With r2SCAN+U, we obtain for beryllium manganese fluoride (Be₂MnF₆) (I-42m, No. 121) a mean atomic volume of 21.4 Å^3/atom. Calculations on Cs3NaSn4 (Cmcm) with GGA-PBE yield a mean atomic volume of 44.7 Å^3/atom. With GGA-PBE, we obtain for edgarite (FeNb₃S₆) (P6₃22, No. 182) a mean atomic volume of 16.8 Å^3/atom. Measurements on it find a volume of 17.53 Å³/atom (diffraction). Calculations on lithium copper nickel oxide (LiCu₃Ni₄O₈) (C2/m, No. 12) with r²SCAN (remark: the magnetic order is undecided) yield a maximum on-site magnetic moment of 1.59 Bohr magnetons, a net magnetization of 0.12 T and an absolute spin polarisation at the Fermi level of 65 %. With r²SCAN, we obtain for TiP-type HfP (P63/mmc) a calculated E_gap of 0.00 eV. With PET-MAD corrected by r2SCAN, by classical dynamics, we obtain for zircon-type HfO₄Si (temperature: 1200) a mean CLTE, 300 K to 1200 K (MD, DFT-corrected potential) of 5.3 ppm/°C. Calculations on wurtzite MgSe with r²SCAN yield a net magnetization of 0.00 μB/atom. Calculations on the Zr-Cu-Al compound Zr₂CuAl₃ (P6₃/mmc, No. 194) with r²SCAN yield a density ρ of 5.36 g/cc, a formation energy ΔE_cp relative to the most competing phases of -33 meV per atom, a cohesive energy per atom of 4.91 eV/atom and an electronic density of states at the Fermi level N(E_F) of 0.48 per eV per atom. Calculations on rubidium hafnium sulfide (RbHf₂S₄) (P2₁/m, No. 11) (spin-unpolarized) with r2SCAN+rVV10 yield a density ρ of 5.21 g/cc, a cohesive energy per atom of 5.62 eV/atom and an electronic density of states at the Fermi level N(E_F) of 0.314 per eV per atom. With r²SCAN, we obtain for the Ag-In-Bi compound AgIn₃Bi (P4/nmm, No. 129) a B_0 of 37 GPa. Calculations on cubic antiperovskite Ba₃NSb with r2SCAN+rVV10 yield a mean atomic volume of 32.9 Å^3/atom. Calculations on lead platinum oxide (Pb₂PtO₆) (Pnnm, No. 58) (spin-unpolarized) with r²SCAN yield a mean atomic volume of 15.2 Å^3/atom. Calculations on B₄LuO₁₂Sc₃ (R32, No. 155) with r²SCAN yield a density ρ of 4.24 g/cc, a formation energy ΔE_cp relative to the most competing phases of 27 meV per atom and a cohesive energy per atom of 7.02 eV/atom. With a fit to the RPA's screening (on r2SCAN's bands), we obtain for thallium lead chloride (TlPb₃Cl₉) (Pm-3m, No. 221) an inverse range of the dielectric screening of 1.20 Å⁻¹. With r²SCAN, we obtain for Ba(OH)2 (Pnma) (window: 3000 4000) a position of the strongest infrared absorption line in the range 3000 to 4000 cm⁻¹ of 3598 1/cm, a band strength A of the most intense infrared absorption within 3000–4000 cm⁻¹ of 485 km/mol per formula unit, a volume-normalised total infrared band strength in the range 3000–4000 cm⁻¹ of 7.30 km/mol per Å³ and a highest zone-centre vibrational wavenumber excluding the longitudinal-optical (LO) shift of 3777 1/cm. Calculations on cesium rhenium iodide (Cs₂ReI₆) (Fm-3m, No. 225) with GGA-PBE yield a mean atomic volume of 45.9 Å^3/atom. Calculations on LiPdAs (P63/mmc) with r²SCAN yield a net magnetization of 0.00 μB/atom. Calculations on As₂SeTe₂ (R3m, No. 160) with HSE06 yield a calculated smallest direct gap of 0.60 eV. Calculations on titanium antimonide (Ti₇Sb) (Im-3m, No. 229) with GGA-PBE yield a net magnetization of 0.00 μB/atom. With r2SCAN+rVV10, we obtain for barium silicide (BaSi) (Cmcm, No. 63) a density ρ of 4.42 g/cc, a formation energy ΔE_cp relative to the most competing phases of -27 meV per atom, a cohesive energy per atom of 4.08 eV/atom and an electronic density of states at the Fermi level N(E_F) of 0.25 per eV per atom. When BaSi (Cmcm) is measured, the density is 4.433 g/cm³ (X-ray). With r²SCAN, we obtain for cerium rhodium germanide (CeRhGe₃) (I4mm, No. 107) an E_f of -0.76 eV/atom. With r2SCAN+rVV10, we obtain for sodium tantalum sulfide (Na₃TaS₄) (P-43m, No. 215) a density ρ of 1.96 g/cc, a formation energy ΔE_cp relative to the most competing phases of 114 meV per atom and a cohesive energy per atom of 4.23 eV/atom. With HSE06, we obtain for Ac₃PSe₅Th (Pmn2₁, No. 31) a calculated smallest direct gap of 1.05 eV. Calculations on FeHMnO₄ (Pc, No. 7) with r2SCAN+U yield a B_0 of 192 GPa. Calculations on sodium lithium magnesium fluoride (NaLi₂MgF₅) (Cmcm, No. 63) with r²SCAN yield an E_f of -3.31 eV/atom. With r2SCAN+rVV10, we obtain for rubidium mercury telluride (Rb₂HgTe₂) (Ibam, No. 72) a mean atomic volume of 44.5 Å^3/atom. With a study of an altermagnet's splitting in HSE06 (with r2SCAN+rVV10's k-mesh correction), we obtain for thallium copper fluoride (TlCu₂F₇) (Imma, No. 74) (remark: from a coarse k-mesh) an average altermagnetic spin splitting (HSE06) of 0.051 eV. With r²SCAN, we obtain for gadolinium tungsten boride (GdWB₂) (Pmmn, No. 59) a shear modulus G of 59 GPa and an E-modulus of 151 GPa. Calculations on the Lu-Ru compound LuRu (Pm-3m, No. 221) with the filling of voids (a learned potential's choice of filling) yield a number of H atoms inserted per formula unit of 3. With r2SCAN+rVV10, we obtain for cesium beryllium vanadium oxide (CsBeVO₄) (P-3m1, No. 164) a shear modulus G of 30 GPa and an E-modulus of 75 GPa. Calculations on barium manganese oxide (Ba₂MnO₃) (C2/c, No. 15) with HSE06 yield a calculated E_gap of 3.17 eV. With r²SCAN, we obtain for europium nickel arsenide (EuNi₂As₂) (I4/mmm, No. 139) a density ρ of 8.26 g/cc, a formation energy ΔE_cp relative to the most competing phases of -22 meV per atom, a cohesive energy per atom of 4.24 eV/atom and an electronic density of states at the Fermi level N(E_F) of 0.58 per eV per atom.